Simulation summary

1. Ga2C [#164]: PET-MAD-S 1.6 (machine-learned potential) volume per atom 13.0 A^3/atom
2. AuCuSb [#216]: PBEsol volume per atom 20.0 A^3/atom
3. Y2TiInN [#123]: r2SCAN+rVV10 volume per atom 19.9 A^3/atom
4. KHO [#36]: mBEEF volume per atom 14.2 A^3/atom; vs experiment: KHO (P21/c): volume 14.04 Å³/atom (diffraction)